DFT results

Q: What does MACE-MPA-0 (machine-learned potential) give for TaSiC2 (#156)?
A: The bulk modulus is 169 GPa.

Q: What does AM05 give for ScAlO3 (R32) (+0.75% biaxial strain in the (11-20) plane)?
A: The calculated smallest valence-to-conduction band gap at the same k-point is 4.460 eV.

Task: estimate the RPBE result for Fe2CoNiB2 (Fmm2) (+2.25% biaxial strain in the (001) plane).
Answer: net magnetic moment μ 0.77 Bohr magnetons per atom

Task: estimate the LDA result for YScTa2O8 (#3) (uniaxially strained by -1.5% along [100]).
Answer: length of lattice vector a 4.889 angstrom, unit-cell edge length b 5.582 angstrom, cell length c 5.155 angstrom, crystallographic density D_x 7.377 g/cc, mean nearest-neighbor separation 1.953 angstrom and shortest bond length from Y to its first coordination sphere 2.165 angstrom

Task: estimate the PBE result for orthorhombic zinc germanium nitride (under biaxial strain of -0.5% in the (100) plane).
Answer: volume 11.7 Å^3/atom
In experiments on unstrained ZnGeN2 (Pna21), the volume is 11.40 Å³/atom (diffraction).

Q: What does PBEsol give for ZrTi2PdSi4 (#6) (uniaxially strained by +3% along [010]) (remark: doubtful: the average over energy may be far from the value at the Fermi level itself, and can even change the other way)?
A: The DOS near E_F (about ±0.2 eV) is 0.621 states/eV per atom.

Q: What does PET-OMat-S (machine-learned potential) give for ordered In0.5Al0.5N (#156) (12% unlike-species pairs, P3m1 ordering)?
A: The E_rel (reference: P3m1 ordering, 25% unlike pairs) is -0.268 meV per atom.

Q: What does PBE give for Zn3S2Se (#156) (under biaxial strain of +1.2% in the (11-20) plane)?
A: The lowest ω_opt(Γ) (< 0 if imaginary) is 54.35 1/cm.